PBEsol gives ordered CoGe0.25Si0.75 (R3) a C44 of 114.7 GPa, a Poisson's ratio (Hill) of 0.281, a speed of sound (longitudinal, polycrystalline) of 7.140 km s⁻¹, a vt (polycrystal) of 3.939 km s⁻¹ and a Debye temperature from elastic constants of 589.5 K.

PBEsol predicts that TiRu (Pm-3m) (on the lattice of ZrRu) has a near-Fermi-level density of states (DOS, window half-width ≈ 0.2 eV) of 0.285 states/eV per atom, an average electron speed at the Fermi level of 5.211 10⁵ m/s, a direction-averaged Drude plasma frequency of 3.829 eV and a bulk resistivity × MFP, directional mean of 20.44 10⁻¹⁶ Ω m².

r²SCAN gives Ag3 Br4 Cu1 (Pm-3m) an E_f of -0.45 eV atom⁻¹.

PBEsol predicts that Ti (Fm-3m) (pressure: 8 GPa) has a near-Fermi-level density of states (DOS, window half-width ≈ 0.2 eV) of 1.524 states/eV per atom, an average electron speed at the Fermi level of 3.859 10⁵ m/s, a direction-averaged Drude plasma frequency of 6.474 eV and a bulk resistivity × MFP, directional mean of 4.921 10⁻¹⁶ Ω m². In experiments on Ti (P63/mmc) at ambient pressure, the plasma energy is 2.52 eV (Drude fit by eye to infrared optical constants).